Calculated properties

[PBE] MoAl5 (P6322): volume per atom = 15.5 Å^3/atom; vs lab value: volume = 15.43 Å³/atom (diffraction)
[PBE] sodium silver oxide (NaAgO) (I4/mmm, tetragonal): volume per atom = 17.9 Å^3/atom; vs lab value: volume = 17.43 Å³/atom (diffraction)